Calculated properties

1. trigonal RbCrTeO6 (space group P312): vdW-DF2 largest atomic spin magnetic moment 0.986 μB, magnetocrystalline anisotropy energy (positive for an easy axis) -0.008 meV atom⁻¹, MCA energy density (+ easy axis, − easy plane) -0.079 MJ/m³, orbital moment m_orb of the most strongly magnetic element -0.004 μB
2. Ce2PdIn8 (space group P4/mmm), at 4 GPa: PBEsol largest atomic spin magnetic moment 0.403 μB
3. rhombohedral MoSbF6 (space group R-3), with the lattice vectors of MoBiF6: WC largest atomic spin magnetic moment 1.689 μB
4. orthorhombic CdCoF5 (space group Immm), +2.4% shear, axes [010] and [001]: r2SCAN largest atomic spin magnetic moment 3.263 μB, strain-induced change in total energy -0.658 meV atom⁻¹, shear stress 0.012 GPa
5. rhombohedral DyAgSe2 (space group R-3m): HISS largest atomic spin magnetic moment 4.779 μB
6. tetragonal TaMnCo2 (space group P4/mmm), magnetic configuration: parallel: BLYP largest atomic spin magnetic moment 1.847 μB
7. rhombohedral GdLiS2 (space group R-3m), with the lattice vectors of GdInS2: MS1 largest atomic spin magnetic moment 6.841 μB
8. monoclinic H8Ni3P2O12 (space group P2_1/c): r2SCAN largest atomic spin magnetic moment 1.721 μB
9. monoclinic Mg2Y2MnS6 (space group C2/m), with the lattice vectors of Mg2Sc2MnS6: r2SCAN largest atomic spin magnetic moment 4.388 μB
10. monoclinic MnRuBr6 (space group C2/m), -2.4% (010) biaxial strain, out-of-plane dimension fixed: HSE06 largest atomic spin magnetic moment 4.501 μB
11. cubic Rb2NaFeBr6 (space group Fm-3m), with the lattice vectors of Cs2NaFeBr6: mBEEF largest atomic spin magnetic moment 3.956 μB
12. Mg2CoPN4 (space group I-42m): r2SCAN largest atomic spin magnetic moment 2.748 μB
13. triclinic NiCO5 (space group P1), magnetic configuration: parallel: HSE06 largest atomic spin magnetic moment 1.616 μB
14. α-nickel molybdate, (100)-plane biaxial strain: +0.8%: PBEsol largest atomic spin magnetic moment 1.518 μB, strain-induced change in total energy 1.064 meV atom⁻¹, average in-plane stress (tensile positive) 1.791 GPa; vs experimental value: unstrained NiMoO4 (C2/m): ordered moment 1.45 μB (for Ni, 1.5 K, neutron powder diffraction)
15. rhombohedral RbNdS2 (space group R-3m), +1.5% shear, axes [0001] and [11-20]: HSE06 largest atomic spin magnetic moment 2.852 μB
16. CrSbF6 (space group R-3), on the lattice of MoSbF6: PBEsol largest atomic spin magnetic moment 2.719 μB